LiSbS2 in C2/c
functional: HSE06
calculated VBM–CBM gap: 0.9 eV

C14H18BrNO3S in P-1
functional: HSE06
calculated VBM–CBM gap: 5.0 eV

Cs3AgCa2F9 in C2/m
functional: r2SCAN
calculated VBM–CBM gap: 0.8 eV

CsRbSnSe2S in C2/m
functional: HSE06
calculated VBM–CBM gap: 2.9 eV

NbCoSi in Pnma
functional: HSE06
calculated VBM–CBM gap: 0.0 eV

Sr(PF6)Cl in R3m
functional: HSE06
calculated VBM–CBM gap: 7.0 eV

PdAg5Au6 in C2/m
functional: r2SCAN
calculated VBM–CBM gap: 0.0 eV

Ir7Pt in Fm-3m
functional: r2SCAN
calculated VBM–CBM gap: 0.0 eV

Sc6SnSe5 in C2/m
functional: HSE06
calculated VBM–CBM gap: 0.0 eV

CdZnSe2 in P3m1
functional: HSE06
calculated VBM–CBM gap: 1.8 eV
lab value: CdZnSe2 (alloy, F-43m): band gap = 2.1 eV (experimental value quoted from Adachi's 2009 compilation)

Re2PCl13 in P21/m
functional: HSE06
calculated VBM–CBM gap: 2.8 eV

Y4SnC2S in P-6m2
functional: HSE06
calculated VBM–CBM gap: 0.0 eV

TlNiIrCl6 in P312
functional: HSE06
calculated VBM–CBM gap: 3.3 eV

Pd9PtZn2 in P4/mmm
functional: r2SCAN
calculated VBM–CBM gap: 0.0 eV

Zr(HPO3)2 (zirconium phosphite) in P-3
functional: r2SCAN+rVV10
calculated VBM–CBM gap: 5.0 eV

RbMn2Cl5 in Cmcm
functional: HSE06
calculated VBM–CBM gap: 5.1 eV